{"compound": "Ga9Ni13", "space_group": "C2/m", "method": "r²SCAN", "V/N [Å³ per atom]": 11.9, "measured": "volume 12.32 Å³/atom (diffraction)"}
{"compound": "NpNiRbS4", "space_group": "P2_1/m", "method": "r²SCAN", "calculated min. direct gap [eV]": 0.38, "calculated energy gap including spin-orbit interaction [eV]": 0.10}